First-principles data

hexagonal sodium phosphide, (0001) surface, 4.4 Å thick
functional: DFT-PBE
ionization potential: 2.6 eV

CuGaSTe in R3m, (11-20) surface, 7.9 Å film
functional: PET-OMAD-S+D3(BJ) (machine-learned potential)
surface energy: 0.6 J/m2

4H-germanium, (0001) surface, H-terminated 13.2 Å slab
functional: DFT (LDA)
ionization potential: 4.4 eV

LaNbO4 (lanthanum niobate) in No. 88
functional: HSE06@PBE
calculated widest gap near the Fermi level: 6.205 eV
calculated gap between filled and empty levels: 6.205 eV
measured: LaNbO4 (monoclinic fergusonite, C2/c): band gap = 4.35 eV (powder, UV-vis diffuse reflectance)